At the PET-MAD-S 1.6+D3(BJ) (machine-learned potential) level, thiourea (CH₄N₂S) (Pnma, no. 62) (under uniaxial strain of +1.2% in the [001] direction) shows a cell volume per atom of 10.5 Å^3/atom. Measurements on unstrained CH4N2S (Pnma) find a volume of 11.27 Å³/atom (diffraction).

According to r²SCAN, orthorhombic Sc₂Ir₂Al (Immm, no. 71) has a cell volume per atom of 17.7 Å^3/atom.

According to GGA-PBEsol, tetragonal Ir₄Rh₅Ni (P4/mmm, no. 123) (under uniaxial strain of -1.5% in the [001] direction) has a cell volume per atom of 13.4 Å^3/atom.

According to EAM (force field), Ag8Ni (I4/mmm) (+3% biaxial strain in the (001) plane) has a cell volume per atom of 16.8 Å^3/atom.

According to GGA-PBEsol, monoclinic Ba₃CaLa₂N₄ (Pm, no. 6) (P = 3 GPa) has a cell volume per atom of 23.0 Å^3/atom.

At the r²SCAN level, tetragonal Sr₄Li₃AgTe₄F₄ (I-42m, no. 121) (under uniaxial strain of -2% in the [110] direction) shows a cell volume per atom of 22.1 Å^3/atom.

According to PET-OMAD-S (machine-learned potential), Cu2ZnGeTe4 (I-42m) (+0.5% biaxial strain in the (110) plane) has a cell volume per atom of 26.9 Å^3/atom.

At the rev-vdW-DF2 level, rhombohedral TiSnPtS₆ (R3, no. 146) ((0001) in-plane biaxial strain of -1%) shows a cell volume per atom of 20.6 Å^3/atom.

At the GGA-PBEsol level, monoclinic ZrPd₂NiSi₄ (Pm, no. 6) shows a cell volume per atom of 14.5 Å^3/atom.

At the EAM (force field) level, AgCu8 (C2/m) shows a cell volume per atom of 12.6 Å^3/atom.

According to r²SCAN+SOC, tetragonal ZrPt₂Mg (P4₂/mmc, no. 131) has a cell volume per atom of 17.4 Å^3/atom.

At the PBEsol+D3(BJ) level, monoclinic Hg₃STe₂ (C2, no. 5) (C2-ordered, unlike-pair fraction 38%) (remark: doubtful: it relaxed to a cell whose proportions differ from the given one's by over 8%) shows a cell volume per atom of 25.5 Å^3/atom.

According to GGA-PBEsol, SnGePb4 (Cm) (-2% uniaxial strain along [010]) has a cell volume per atom of 36.5 Å^3/atom.

At the PET-OMat-S (machine-learned potential) level, monoclinic Ba₃Al₂GeSi (C2/m, no. 12) shows a cell volume per atom of 32.1 Å^3/atom.

At the PET-OMAD-S (machine-learned potential) level, orthorhombic ScAgHfS₄ (Imma, no. 74) (under uniaxial strain of -3% in the [010] direction) shows a cell volume per atom of 20.9 Å^3/atom.

At the r²SCAN level, tetragonal Au₄Ga₃Sb (I4/mmm, no. 139) shows a cell volume per atom of 20.3 Å^3/atom.

According to r²SCAN, zinc-blende CoN has a cell volume per atom of 9.4 Å^3/atom.

At the PET-OMAD-S (machine-learned potential) level, orthorhombic AgNaIn₂Te₄ (Fmm2, no. 42) shows a cell volume per atom of 35.2 Å^3/atom.

According to HSE, tetragonal MoMn₂Al₅ (I4/mmm, no. 139) (under uniaxial strain of -3% in the [100] direction) (remark: doubtful) has a cell volume per atom of 14.6 Å^3/atom.

At the r²SCAN+D3(BJ) level, orthorhombic In₃B₃N₄As₂ (Amm2, no. 38) shows a cell volume per atom of 16.5 Å^3/atom.

According to GGA-PBEsol, orthorhombic Mo₂WPt₆Cu₃ (Cmmm, no. 65) ((001) in-plane biaxial strain of -2%) has a cell volume per atom of 13.8 Å^3/atom.

According to rVV10, orthorhombic CI₃F (Pnma, no. 62) (P = 4.5 GPa) has a cell volume per atom of 25.7 Å^3/atom.

At the MACE-MPA-0 (machine-learned potential) level, Cd5MgS5Te (P3m1) shows a cell volume per atom of 27.3 Å^3/atom.

At the optB88-vdW level, tetragonal Sn₂SiPTe₂ (P-4m2, no. 115) shows a cell volume per atom of 27.2 Å^3/atom.